compound; space group; system; lab value; functional; remark; result
hexagonal La2O3; P-3m1; -2% uniaxial strain along [0001]; -; GGA-PBE; -; "E(ε) − E(0) 2.027 meV/atom; axial stress under uniaxial loading (tensile positive) -1.791 GPa"
B1 AgBr; -; started as rocksalt; formation enthalpy -100.4 kJ/mol (bromargyrite, 298 K); r²SCAN+D3(BJ)+SOC; -; E_f -0.57 eV per atom
barium yttrium manganese oxide Ba2YMn3O8; #123; -; -; r²SCAN; -; magnetic moment 0.86 μB/atom
GaBAs2; R3m; +1.5% biaxial strain in the (0001) plane; -; GGA-PBEsol; -; "E(ε) − E(0) 4.696 meV/atom; ⟨σ∥⟩ (tension positive) 2.812 GPa"
YNbO4; I-4m2; on the lattice of TiNbO4; -; GGA-PBEsol; -; "mean distance to the closest neighbouring atom 1.929 Å; ⟨d⟩ from the Y site to its 6 NNs 2.099 Å"
Nb2CuCo intermetallic; #123; -3% uniaxial strain along [110]; -; MACE-MPA-0 (machine-learned potential); -; "E(ε) − E(0) 3.170 meV/atom; axial stress under uniaxial loading (tensile positive) -2.128 GPa"
tin vanadium oxide Sn2VO4; #135; -; -; PBE+U; -; E_f -2.01 eV per atom
nickel mercury gallium carbide Ni5Hg2GaC2; #127; -; -; GGA-PBE; -; "lattice constant a 9.450 Å; lattice constant c 2.746 Å"
TiO2; Pnma; -; TiO2 (anatase, I41/amd): hole mass 0.8 m_e; DFT-LDA; doubtful; harmonic mean of the directional hole effective masses 3.056 m_0
HfZrCl8; P2; +1.5% biaxial strain in the (001) plane; -; r²SCAN+D3(BJ); -; "lattice constant a 6.287 Å; lattice constant b 7.444 Å; lattice constant c 6.284 Å; density 3.314 g/cm³; mean distance to the closest neighbouring atom 2.383 Å; min. Hf–1NN distance 2.302 Å"
cesium copper oxide CsCuO2; #63; -1.5% biaxial strain in the (001) plane; -; GGA-PBEsol; -; "longest O bond length in the first coordination shell 1.827 Å; strain perpendicular to the (001) plane 0.391 %"
Al3 As1 Sb2; #115; -; -; GGA-PBE; -; lowest zone-center optical phonon frequency (negative if imaginary) 48.27 cm-1
strontium hafnium zirconium oxide Sr2HfZrO6; #12; -; -; optB88-vdW; -; calculated energy gap 3.70 eV
δ-MoN; #186; -1.5% uniaxial strain along [0001]; unstrained MoN (P63mc): volume 10.01 Å³/atom (diffraction); GGA-PBEsol; -; cell volume per atom 9.8 A^3/atom
indium gallium selenide InGaSe2; #187; -; -; DFT-LDA; -; E_f -0.51 eV per atom
scandium tantalum oxide ScTaO4; #65; -3% biaxial strain in the (100) plane, other dimensions held; -; GW (G0W0 from PBE); -; calculated energy gap 4.17 eV